- 3R β-CuCNS, Mo substituting for Cu, 1 in 8: DFT-HSE06 (remark: doubtful: the run may have ended in a false, metastable or unconverged electronic or spin state) calculated widest gap near the Fermi level 0.726 eV, calculated gap between filled and empty levels 0.000 eV; vs measured: undoped CuCNS (beta, hexagonal (rhombohedral), R3m): band gap 3.6 eV (powder, UV-visible absorption)
- Ag3PS4 in Pmn2_1, orthorhombic, Au substituting for P, 1 in 4: DFT-HSE06 (remark: doubtful: it includes the strain energy of another functional's geometry) substitution energy 4.61 eV
- TlFeBr3 in Pnma: DFT-PBEsol volume 26.1 Å³/atom
- Zr6GaBi2 in P-62m, hexagonal, (10-10) face, 6.6 Å film: DFT-r2SCAN work function 3.71 eV
- Sc4AsSbBi2 in P2/m, monoclinic: HISS density of states within about 0.4 eV of the Fermi level 0.116 states/eV per atom
- Mg3Pb4S3Se4 in Cm, monoclinic, As substituting for Se (site 4 of 4), 1 in 12: DFT (LDA) (remark: doubtful: it includes the strain energy of another functional's geometry) substitution energy 1.58 eV
- CoPt2 in I4/mmm, tetragonal, (100) face, 6.7 Å film: DFT-r2SCAN mean distance to the nearest neighbour 2.504 Å, distance between the film's outermost nuclei 5.271 Å, shortest distance between two atoms 2.393 Å
- YRuSi in P4/nmm, tetragonal, (100) face, 6.2 Å film: DFT-r2SCAN mean distance to the nearest neighbour 2.548 Å, distance between the film's outermost nuclei 4.366 Å, shortest distance between two atoms 2.397 Å
- ZnSnO3 in R32, rhombohedral: DFT-r2SCAN calculated widest gap near the Fermi level 1.874 eV, calculated gap between filled and empty levels 1.874 eV; vs measured: ZnSnO3 (R-3): optical gap 3.7 eV (at an unstated temperature, by optical absorption)
- Hf4VC5 in I4/mmm, neutral V vacancy, 50-atom cell, from the pure elements: DFT-PBEsol defect formation energy 5.49 eV
- YAgSe2 in P-42_1m, tetragonal, Ba substituting for Y, 25% Ba: PBEsol+SOC calculated widest gap near the Fermi level 0.923 eV, calculated gap between filled and empty levels 0.000 eV
- CrRhNi2 in P4/mmm, tetragonal, vanadium substituting for Cr, 1 in 8: DFT-PBEsol density of states within about 0.4 eV of the Fermi level 1.202 states/eV per atom, spin polarisation near the Fermi level 47.65 %, net spin moment of the cell 10.41 μB, largest spin moment on one atom 1.869 μB
- Mn2ZnGa9 in Cm, monoclinic, close pair: DFT-PBEsol density of states within about 0.4 eV of the Fermi level 0.623 states/eV per atom, spin polarisation near the Fermi level -19.17 %, net spin moment of the cell 6.379 μB, largest spin moment on one atom 1.789 μB, interaction energy of the pair (negative for attraction) -0.002 eV
- TlSnCl3 in R3c, rhombohedral: DFT-HSE06 calculated widest gap near the Fermi level 3.519 eV, calculated gap between filled and empty levels 3.519 eV
- TiAu4Zn3 in P4/mmm, tetragonal, Ni substituting for Au, 1 in 16: DFT-HSE06 density of states within about 0.4 eV of the Fermi level 0.375 states/eV per atom
- Ni6SiS2 in I4mm, (100) surface, 3.5 Å film: MACE-MPA-0 (machine-learned potential) surface energy 1.29 J/m2
- VCr4Al, (101)-cut slab, about 8 Å thick, with W for the outermost Cr: DFT-HSE06 density of states within about 0.2 eV of the Fermi level 0.520 states/eV per atom
- Mg3BN3 in P63/mmc: DFT (LDA) calculated widest gap near the Fermi level 1.155 eV, calculated gap between filled and empty levels 1.155 eV
- CoI3 in R-3, sheet, 2 layers: DFT-PBEsol calculated band gap 0.70 eV
- Ba4PdAu in C2/c, (001) surface, 9.5 Å film: DFT-r2SCAN surface energy 0.33 J/m2
- Ca3Au8Sn3 in P-1, neutral Sn-on-Ca antisite (next to 12 Au and 4 Sn), 28-atom cell, from the pure elements: r2SCAN+SOC (remark: doubtful: it includes the strain energy of another functional's geometry) defect formation energy 2.77 eV
- LiNbO3 in Pm, monoclinic, F substituting for O (2-fold site), 1 in 18: SevenNet-0 (machine-learned potential) substitution energy -0.79 eV
- Pd5CuSn2 in Pbam, orthorhombic: vdW-DF3-opt1 density of states within about 0.4 eV of the Fermi level 0.372 states/eV per atom
- MgCd6ZnS8 in P-42m, tetragonal, neutral vacant S site (next to 3 Cd and 1 Mg), 32-atom cell, from the pure elements: optB88-vdW (remark: doubtful: it includes the strain energy of another functional's geometry) defect formation energy 2.97 eV
- Cu3AsS4 in I-42m, tetragonal, Ga substituting for As, 1 in 5: DFT-PBEsol density of states within about 0.4 eV of the Fermi level 0.360 states/eV per atom
- MgCo2P2 in Fmmm: MACE-MPA-0 (machine-learned potential) shear modulus (Hill average) 51.67 GPa, Young's modulus (Hill average) 137.6 GPa, elastic constant C11 217.8 GPa, elastic constant C12 73.71 GPa, elastic constant C13 101.1 GPa, elastic constant C33 247.6 GPa
- BaTiF6 in R-3m, rhombohedral, (11-20) face, 3.7 Å film: vdW-DF3-opt2 calculated band gap 4.91 eV
- AgAl4 in I4/mmm, (101) surface, 5.7 Å film: SevenNet-0 (machine-learned potential) surface energy 0.70 J/m2
- Cu2In3 in P-3m1, trigonal, neutral vacant In site (6-fold site), 30-atom cell, In-rich: PET-MAD-S 1.6 (machine-learned potential) defect formation energy 0.52 eV
- Pt2CuIn4 in R-3m, rhombohedral: r2SCAN+SOC density of states within about 0.2 eV of the Fermi level 0.421 states/eV per atom
- MgLa2Zn3Ga4 in C222, Si substituting for Ga (site 2 of 3), 1 in 12: DFT-r2SCAN density of states within about 0.4 eV of the Fermi level 0.303 states/eV per atom
- Ti3Mo2Pt in P4/mmm, neutral H interstitial, 24-atom cell, from the pure elements: rev-vdW-DF2 (remark: doubtful: it includes the strain energy of another functional's geometry) defect formation energy -0.26 eV